Calculated properties

r²SCAN gives CuSe (Cmcm, no. 63) (+0.75% uniaxial deformation along [001]) a DOS within ~0.4 eV of EF of 0.341 states/eV per atom, a strain energy per atom of 0.352 meV/atom and a uniaxial stress (tension positive) of 0.807 GPa.
WC gives CoPt (P6₃/mmc, no. 194) (treated as non-magnetic) a DOS within ~0.4 eV of EF of 2.269 states/eV per atom.
optB88-vdW gives ordered Ni₂Ge₀.₅Si₀.₅ (Pmc2₁, no. 26) a DOS within ~0.4 eV of EF of 0.429 states/eV per atom.
PBE+D3(BJ) predicts that In₆AlN₃Sb₄ (Cm, no. 8) (at 0.5 GPa) has a DOS within ~0.4 eV of EF of 0.247 states/eV per atom.
GGA-PBEsol gives Rh₅B₄ (P6₃/mmc, no. 194) (at 2 GPa) a DOS within ~0.4 eV of EF of 0.325 states/eV per atom.
r2SCAN+rVV10 gives Si₆C₅Ge (P3m1, no. 156) a DOS within ~0.4 eV of EF of 0.128 states/eV per atom.
LAK predicts that Ta₃WSi₂ (C2, no. 5) has a DOS within ~0.4 eV of EF of 0.538 states/eV per atom.
GGA-PBE gives HfZr₅Ti₄Si₆ (Amm2, no. 38) ((001) plane strained biaxially by +2%) a DOS within ~0.4 eV of EF of 0.642 states/eV per atom, a strain energy per atom of 10.83 meV/atom and an average of the two in-plane principal stresses (tension taken as positive) of 5.215 GPa.
GGA-PBE predicts that Ta3Co8Al (R3m) (at 5 GPa) has a DOS within ~0.4 eV of EF of 1.300 states/eV per atom, a degree of spin polarisation around EF of -19.55 % and a maximum site-projected spin moment of 0.447 μB.
r2SCAN+rVV10 predicts that WTiMo₂Se₈ (Pmm2, no. 25) has a DOS within ~0.4 eV of EF of 0.302 states/eV per atom.
GGA-PBEsol gives HfZrMo₄N₆ (P312, no. 149) ((0001) plane strained biaxially by +0.5%) a DOS within ~0.4 eV of EF of 0.315 states/eV per atom, a strain energy per atom of 1.034 meV/atom and an average of the two in-plane principal stresses (tension taken as positive) of 3.162 GPa.
r²SCAN gives HfCo₆Ge₃Si₃ (P6̄m2, no. 187) (at 6 GPa) a DOS within ~0.4 eV of EF of 0.513 states/eV per atom.
DFT-LDA gives RhCo₁₁ (Pmm2, no. 25) (at 20 GPa) a DOS within ~0.4 eV of EF of 1.291 states/eV per atom, a degree of spin polarisation around EF of 2.42 % and a maximum site-projected spin moment of 1.536 μB.
GGA-PBEsol gives spinel FeCr2S4 (Fd-3m) a DOS within ~0.4 eV of EF of 0.520 states/eV per atom, a degree of spin polarisation around EF of 77.91 % and a maximum site-projected spin moment of 2.663 μB. Measurements on it find an ordered moment of 3.69 μB (for Fe, 4 K, neutron powder diffraction).
GGA-PBE predicts that Co₄Pt₂TiNiAl₈ (Imm2, no. 44) has a DOS within ~0.4 eV of EF of 0.546 states/eV per atom.
GFN1-xTB (tight binding) predicts that ordered NbS₀.₇₅Se₁.₂₅ (P3m1, no. 156) ((0001) plane strained biaxially by -3%) (remark: doubtful: the average over energy may be far from the value at the Fermi level itself, and can even change the other way) has a DOS within ~0.4 eV of EF of 1.032 states/eV per atom.